Compound	Space group	System	Functional	Remark	Result	expt.
CrZrSbO6	P42nm	-	r2SCAN+U	-	total magnetic moment per atom 0.0 μ_B/atom	-
CuC3H6S3I	P-1, triclinic	-	r2SCAN+rVV10	-	total magnetic moment per atom 0.0 μ_B/atom	-
La3Sn4	Cmcm	(010) surface	PBEsol	-	electron work function 3.2 eV	-
Ag7CuTa4Nb4O24	I4mm	-	HSE06	-	calculated bandgap energy 1.8 eV	-
Sr2Cu2ZnO2S2	I4/mmm, tetragonal	-	r2SCAN	-	total magnetic moment per atom 0.0 μ_B/atom	-
Bi2Si3O9	P63/m, hexagonal	(10-10)-oriented surface, against: GaN	band alignment (HSE06, as a correction to r2SCAN)	-	HSE06 CBO vs. GaN 0.00 eV; E_v(GaN) − E_v at the HSE06 level 2.07 eV; minimum band offset relative to GaN (HSE06) 0.00 eV	-
RbAgBi2O4	C2/m	(010) surface, atoms: as cut, against: InP	band alignment in G0W0 (on r2SCAN's bands)	-	ionization energy (G0W0) 5.94 eV; G0W0 electron affinity 2.75 eV; G0W0 conduction band offset relative to InP 1.79 eV; E_v(InP) − E_v at the G0W0 level -0.04 eV; limiting band-offset barrier for carriers from InP (G₀W₀) -0.04 eV	-
Rh2FeSn	Fm-3m	(331) surface	r2SCAN	-	electron work function 4.3 eV	-
Fe5Ni2	I4/mmm, tetragonal	-	r2SCAN	-	atomic volume 12 A^3/atom	-
La4PtO8	C2/m, monoclinic	-	r2SCAN+U+rVV10	-	total magnetic moment per atom 0.0 μ_B/atom	-
SmCo9Si4	I4/mcm, tetragonal	-	r2SCAN	-	mass per unit volume 7.74 g/cm³; decomposition energy ΔE_d (compound minus competing phases) -2 meV/atom; electronic density of states at the Fermi level N(E_F) 0.35 per eV per atom	density = 7.553 g/cm³ (Ce2Ni17Si9 type, powder, X-ray density, X-ray Rietveld refinement)
ZrTi2Ge	P42/n, tetragonal	-	r2SCAN+rVV10	-	maximum local moment m_max 0.77 μ_B; magnetic polarization J 0.00 T; absolute spin polarisation at the Fermi level 0.00 %; lowest energy among non-FM spin configurations, referenced to FM -42 meV per magnetic atom	-
Co7RhPd24	Pm-3m	-	r2SCAN	-	mass per unit volume 11.12 g/cm³; decomposition energy ΔE_d (compound minus competing phases) 29 meV/atom; cohesive energy E_c 4.27 eV atom⁻¹; electronic density of states at the Fermi level N(E_F) 0.76 per eV per atom	-
PdAg3	I4/mmm	-	r2SCAN	-	modulus of elasticity in shear 35 GPa; modulus of elasticity 96 GPa	-
Fe6Ti4O15	P-1, triclinic	-	r2SCAN+U	-	bulk modulus 191 GPa	-
LaSb3O9	P21/m, monoclinic	-	r2SCAN	-	atomic volume 13 A^3/atom	volume = 13.25 Å³/atom (293 K, diffraction)
CoNi2AlSi5	C2/c, monoclinic	-	r2SCAN	-	atomic volume 13 A^3/atom	-
K2Te5	C2/m, monoclinic	H interstitial (H_i)	r2SCAN, against HSE06's band edges	-	defect formation energy of interstitial hydrogen in the +1 charge state for E_F at the top of the valence band 1.22 eV	-
La7TmNb24O72	Cm, monoclinic	-	HSE06	4f levels left out	calculated band-gap energy (incl. SOC) 3.29 eV	-
LiIrSn4	I4/mcm, tetragonal	(001)-oriented surface, slab: large	the study of adsorption in BEEF-vdW (on RPBE's structures)	-	BEEF-vdW ensemble uncertainty in the O adsorption energy 0.34 eV	-
InSb3Se6	P21/m, monoclinic	(10-3)-oriented surface	r2SCAN+rVV10	-	γ_surf 0.3 J/m2	-
1T-TaTe2	P-3m1	-	r2SCAN+rVV10	-	bulk modulus 36 GPa	-
Zr2Cu2Ga3	Cmcm, orthorhombic	-	r2SCAN	-	modulus of elasticity in shear 77 GPa; modulus of elasticity 192 GPa	-
MgIn2S4	Imma	-	r2SCAN	-	formation energy per atom -1.0 eV atom⁻¹	-
Ti3SnN	Pm-3m, cubic	-	r2SCAN	-	formation energy per atom -1.0 eV atom⁻¹	-
Cs3As5O9	P31m, trigonal	-	r2SCAN	-	total magnetic moment per atom 0.0 μ_B/atom	-
LiIn7Si4F24	P-43m, cubic	-	PBE0	-	total magnetic moment per atom 0.0 μ_B/atom	-
La5In3Br	P63/mcm, hexagonal	-	r2SCAN+rVV10	-	mass per unit volume 6.51 g/cm³; decomposition energy ΔE_d (compound minus competing phases) -1 meV/atom; cohesive energy E_c 4.24 eV atom⁻¹; electronic density of states at the Fermi level N(E_F) 0.75 per eV per atom	-
MnZr15O32	P1, triclinic	-	r2SCAN	-	wavenumber of the lowest optical phonon at the Γ point 96 1/cm	-
BaGaF5	P212121, orthorhombic	-	HSE06	-	calculated smallest direct band-gap energy E_g,dir 8.54 eV	-
Cs3TaO4	Pnma, orthorhombic	-	r2SCAN	-	total magnetic moment per atom 0.0 μ_B/atom	-
K2NaInAs2	Ibam, orthorhombic	-	r2SCAN+rVV10	-	bulk modulus 25 GPa	-